Calculated properties

LMBJ run on strontium cadmium antimonide (Sr2CdSb2) (Cmc2_1), +1% [001] uniaxial strain, lateral dimensions fixed finished: computed smallest direct gap = 1.184 eV
DFT (LDA) run on wurtzite ZnTe (P63mc), +0.75% uniaxial strain along [11-20] finished: computed smallest direct gap = 1.340 eV; vs measured: ZnTe (P63mc): band gap 2.3 eV (nanostructure, micro-photoluminescence of single nanowires at room temperature)
DFT-HSE06 run on ordered Mg0.25Zn0.75S0.75Se0.25 (Amm2) finished: computed smallest direct gap = 3.092 eV
MS2 run on tetragonal GeS2 (I-42d) finished: computed smallest direct gap = 3.283 eV
rSCAN run on AlAsSiSe (P3m1), +1% uniaxial strain along [11-20] finished: computed smallest direct gap = 1.911 eV
DFT-PBEsol run on γ-Si3N4 (Fd-3m), +3.6% [001]/[110] shear strain finished: computed smallest direct gap = 2.852 eV; vs measured: unstrained Si3N4 (Fd-3m): band gap 4.85 eV (powder, soft X-ray emission and absorption)
DD-RSH-CAM run on YFI2 (P63/mmc), -3% biaxial strain in the (11-20) plane finished: computed smallest direct gap = 4.228 eV
DFT-HSE06 run on Pb2ZnO2I2 (C2/m) finished: computed smallest direct gap = 3.228 eV
evGW@r2SCAN run on strontium oxide (SrO2) (Cmcm), +2.25% [001] uniaxial strain, lateral dimensions fixed finished: computed smallest direct gap = 6.840 eV
SCAN run on β-TeO3, at a pressure of 6 GPa finished: computed smallest direct gap = 2.195 eV
DFT-PBEsol run on ordered CaSe0.2S0.6Te0.2 (Cm), fixed Sr5SeS3Te cell finished: computed smallest direct gap = 2.519 eV
vdW-DF-cx run on β-Al2TiO5 (Cmcm), ε_biax = -0.75% in the (100) plane finished: computed smallest direct gap = 3.329 eV
RS-DDH run on indium gallium zinc oxide (InGaZnO4) (R3m) finished: computed smallest direct gap = 3.434 eV; vs measured: InGaZnO4 (R-3m): band gap 3.5 eV (single crystal)
DFT-HSE06 run on K2NiF4-type Ca2SiO4, ε_biax = +2% in the (100) plane finished: computed smallest direct gap = 6.874 eV, energy relative to the unstrained cell = 8.316 meV/atom, mean in-plane stress, positive in tension = 6.080 GPa
DFT-HSE06 run on ZnAlAsS (R3m) finished: computed smallest direct gap = 2.282 eV
M06-2X run on ordered Ge0.125Si0.875 (Cm) finished: computed smallest direct gap = 3.333 eV
DFT-HSE06 run on ordered Ga0.75Al0.25P0.75Sb0.25 (R3m), fixed Ga3AlP3As cell finished: computed smallest direct gap = 0.780 eV
r2SCANh run on MgSO4 (Pmn2_1), fixed CdSO4 cell finished: computed smallest direct gap = 6.824 eV
DFT-PBEsol run on PbLaAuSeTe2 (Cmcm) finished: computed smallest direct gap = 0.725 eV
HLE17 run on RhAsSe (P213) finished: computed smallest direct gap = 1.240 eV
vdW-DF-cx run on lanthanum iridium hydride (LaIrH6) (R-3m), ε_biax = +2.4% in the (11-20) plane finished: computed smallest direct gap = 2.773 eV
GW (G0W0 from r2SCAN) run on Mg2Cd4S3Se3 (Cm), on the lattice of Mg2Pb4S3Se3 finished: computed smallest direct gap = 1.474 eV
DFT-PBEsol run on AlBN2 (R3m), at a pressure of 4.5 GPa finished: computed smallest direct gap = 3.820 eV
PBEsol+D3(BJ) run on cadmium tin telluride (Cd4SnTe5) (R3m) finished: computed smallest direct gap = 0.892 eV